GW (G0W0@PBE) predicts that ScAl3N4 [Pm-3m] (at 8 GPa) has a calculated direct band gap of 3.521 eV.
PBEsol0 predicts that 3C-SiC [F-43m] (+3% biaxial strain in the (110) plane) has a calculated band-gap energy of 2.70 eV. As measured, unstrained SiC (3C, F-43m) has a band gap of 2.36 eV (approximate).
r2SCAN predicts that orthorhombic CaZrO3 (calcium zirconate) [Pnma] has a volume of 13.9 Å³ per atom. In experiments on it, the volume is 12.87 Å³/atom (diffraction).
rVV10 predicts that tetragonal Al2InN4Sc [P-42m] has an electron effective mass of 0.27 m₀.